DFT results

r2SCAN gives Ni2HfSb (P63/mmc) a ΔEf of -0.54 eV/atom.
r2SCAN+U gives MnFeGaO4 (Imma) a net magnetization of 0.00 μB/atom. When MnFeGaO4 (spinel, Fd-3m) is measured, the saturation moment per atom is 0.0786 μB (slowly cooled).
r2SCAN gives the TlTiSbO6 (2-1-12) surface (P312) a surface energy σ of 1.01 J/m2.
HSE06 predicts that LiGaSe2 (I-42d) has a calculated band gap Eg of 3.23 eV. Measurements on it find a band gap of 3.3 eV (powder, diffuse reflectance).
r2SCAN predicts that Sc2InS (P63/mmc) has an atomic volume of 20.9 Å3/atom.
Boltzmann equation in r2SCAN+rVV10, with Te's mass set to 64 gives La2GaTe (Cmcm) (temperature: 300, mass of: Te, mass: 64.0) (remark: without scattering by electrons or spins; metallic, and in good metals electrons carry most of the heat; the lattice part leaves out scattering by electrons, so may be too high) a r2SCAN Boltzmann-transport lattice thermal conductivity κ_lat at 300 K, averaged over x, y and z, with the mass of one element artificially changed of 4.72 W/m·K, a r2SCAN Boltzmann-transport lattice thermal conductivity κl along the best-conducting direction at 300 K after mass substitution on one element of 6.08 W/m·K, a lowest directional κL at 300 K (r2SCAN, phonon BTE, mass of one element altered) of 2.47 W/m·K, a κ_lat anisotropy ratio (max/min) at 300 K from the r2SCAN phonon BTE with mass substitution on a single element of 2.46, a κ_lat (avg., isotopically pure, 300 K, r2SCAN-BTE, mass of one element modified) of 4.74 W/m·K and a r2SCAN phonon thermal conductivity in the a direction at 300 K from Boltzmann transport theory with one element's mass artificially altered of 6.08 W/m·K.
r2SCAN gives CuGaCl4 (P-42c) an atomic volume of 24.9 Å3/atom. When CuGaCl4 (P-42c) is measured, the volume is 24.90 Å³/atom (288 K, diffraction).
r2SCAN gives the Ag3Al (0001) surface (P63/mmc) a work function of 4.66 eV.
r2SCAN+U gives Ca5MnO6 (C2/m) a net magnetization of 0.00 μB/atom.
a calculation of effective masses (r2SCAN on HSE06+D3's structure, without spin-orbit coupling) predicts that ottemannite Sn2S3 has a minimum directional electron effective mass of 0.36 m_0, a heaviest principal electron mass of 1.81 m_0, an electron effective mass for density of states calculations of 2.81 m_0, an energy of the next band above the CBM at the same k-point, relative to the CBM of 0.00 eV, a minimum CB to CB+1 separation ΔE_min around the CBM of 0.00 eV and an energy separation between the CBM and the opposite-spin conduction band edge of 0.00 eV.
r2SCAN+U gives CuCd2(PO4)2 (P-1) (remark: the magnetic order is undecided) a net magnetization of 0.00 μB/atom.
HSE06 with spin-orbit coupling gives Zn3SbBr3 (Pm) a relative weight of the Rashba component in the HSE06 valence-band-edge spin texture of 53 %.